Computed values

Hf1 Mn2 Zn3 in P4/mmm, #123, in the unit cell of HfTi2Zn3 / r²SCAN / bulk modulus B0 82 GPa
Cu1 Hf1 Pd2 in P4/mmm, #123 / r²SCAN / crystallographic density Dx 12.29 g/cm3 / mean nearest-neighbour distance 2.778 angstrom / unit-cell parameter a 3.986 angstrom / length of lattice vector c 3.870 angstrom / mean Pd-site bond distance (CN = 12) 2.791 angstrom
Co3Al2Si in P-3m1 / LDA / N(E) within ~0.2 eV of EF 0.700 states/eV per atom / DOS spin polarization near EF 17.13 % / largest on-site spin moment 0.265 μ_B
Bi2 Nb1 Si2 Zr1 in P4mm, #99, +1.2% axial strain in the [001] direction / SCAN (remark: doubtful) / N(E) within ~0.2 eV of EF 0.299 states/eV per atom
C4H5N3Se in P-1, #2 / r2SCAN+D3(BJ) (remark: doubtful) / conduction-band effective mass 1.94 m_e
Hf3 Mo1 N8 Sc3 in R-3m, #166 / MACE-MPA-0 (machine-learned potential) (remark: without LO-TO splitting) / top zone-centre optical mode 576 cm⁻¹
Al1 Mg2 Na1 Se4 in I-42m, #121 / r²SCAN / conduction-band effective mass 0.23 m_e
Hg1 S2 Te3 Zn4 in R3m, #160, -1% isotropic strain within the (0001) plane / r²SCAN / strain energy per atom 1.748 meV/atom / average of the two in-plane principal stresses (tension taken as positive) -1.029 GPa
Ag7 Cu1 in I4/mmm, #139 / EAM (force field) / Voigt–Reuss–Hill shear modulus 33.84 GPa / polycrystalline Young's modulus (Hill) 92.18 GPa / elastic stiffness constant C11 135.7 GPa / elastic stiffness constant C12 100.7 GPa / elastic stiffness constant C13 98.82 GPa / elastic stiffness constant C33 135.7 GPa
Ir2Co3Ag in P3m1 / OFR2 / magnetization M 1.05 μB per atom
F1 Ge1 I3 in Pnma, #62, 4.5 GPa / HSE06+D3(BJ) / V/N 28.4 A^3/atom
Co4 Ni1 Rh3 in P4mm, #99, -2.25% axial strain in the [110] direction / GGA-PBEsol / average transverse strain 0.844 %
Hg1 Mg5 Se3 Te3 in P3m1, #156 / SevenNet-l3i5 (machine-learned potential) / Voigt–Reuss–Hill shear modulus 13.67 GPa / polycrystalline Young's modulus (Hill) 36.46 GPa / elastic stiffness constant C11 56.72 GPa / elastic stiffness constant C12 30.56 GPa / elastic stiffness constant C13 23.73 GPa / elastic stiffness constant C33 59.09 GPa
La6C2SnSb in Fm-3m / WC / bulk modulus B0 69 GPa
Fe3 Ta2 V1 in R-3m, #166, +4.5% isotropic strain within the (0001) plane / PBEsol+DMFT / maximum long-time d-shell magnetic moment in the paramagnetic phase 0.372 μ_B / largest instantaneous d-shell moment m_inst 1.819 μ_B / m*/m_band 1.338
Cu5 Ru1 in P4/mmm, #123 / BEEF-vdW / enthalpy of formation 0.11 eV per atom
As2 Ge1 Mg2 P2 Si1 in P1, #1, P1 chemical order, 58% hetero-pairs / MS1 / hole conductivity effective mass (directional harmonic mean) 0.340 m_e
cubic Mn2O3 / r²SCAN / wavenumber of the lowest-lying optical phonon at the Brillouin zone centre (negative if imaginary) -42.32 cm⁻¹
CdZn3Se2Te2 in Pmm2 / r²SCAN / V/N 26.9 A^3/atom
CrCo2Ir2ZnGa2 in P4mm / HISS (remark: doubtful) / V/N 13.8 A^3/atom
Ag2 Mn1 in C2/m, #12 / SevenNet-0 (machine-learned potential) / wavenumber of the lowest-lying optical phonon at the Brillouin zone centre (negative if imaginary) 63.13 cm⁻¹
YCrFeCoC in Pmmm, -4.5% biaxial strain in the (001) plane, other dimensions held / LDA / magnetization M 0.00 μB per atom
Hg1 K2 Se2 in C2/m, #12 / GGA-PBEsol / wavenumber of the lowest-lying optical phonon at the Brillouin zone centre (negative if imaginary) 12.38 cm⁻¹
Ge1 O8 Si1 Sn2 in I-4m2, #119 / GGA-PBEsol / bulk modulus B0 197 GPa
Al1 O2 P1 Se2 in P1, #1 / r2SCAN+D3(BJ) / enthalpy of formation -1.49 eV per atom
ilmenite-type ZnGeO3 in R-3, +4.5% shear strain between [1-100] and [0001] / HSE / conduction-band effective mass 0.27 m_e
Mo3 W1 in P2/m, #10, +1.5% axial strain in the [001] direction / r²SCAN / unit-cell parameter a 2.727 angstrom / unit-cell edge length b 4.444 angstrom / length of lattice vector c 5.316 angstrom / crystallographic density Dx 12.34 g/cm3 / mean nearest-neighbour distance 2.727 angstrom / min. Mo–1NN distance 2.727 angstrom
SnPbSi6C4Ge4 in Amm2 / GGA-PBEsol / V/N 16.7 A^3/atom
WAs in Pnma, +1% biaxial strain in the (001) plane / r²SCAN / N(E) within ~0.2 eV of EF 0.416 states/eV per atom / strain energy per atom 2.414 meV/atom / average of the two in-plane principal stresses (tension taken as positive) 2.311 GPa
RePd5Pb in P4/mmm / vdW-DF-C09 / calculated Eg 0.00 eV
Hf1 O2 in Pca21, #29, -2.25% axial strain in the [001] direction / GGA-PBEsol / V/N 10.9 A^3/atom; vs lab value: unstrained Hf1 O2 (P21/c): volume = 11.53 Å³/atom (diffraction)
Ag1 Nb1 Pd1 in I4mm, #107 / r²SCAN (remark: doubtful: the average over energy may be far from the value at the Fermi level itself, and can even change the other way) / N(E) within ~0.2 eV of EF 0.542 states/eV per atom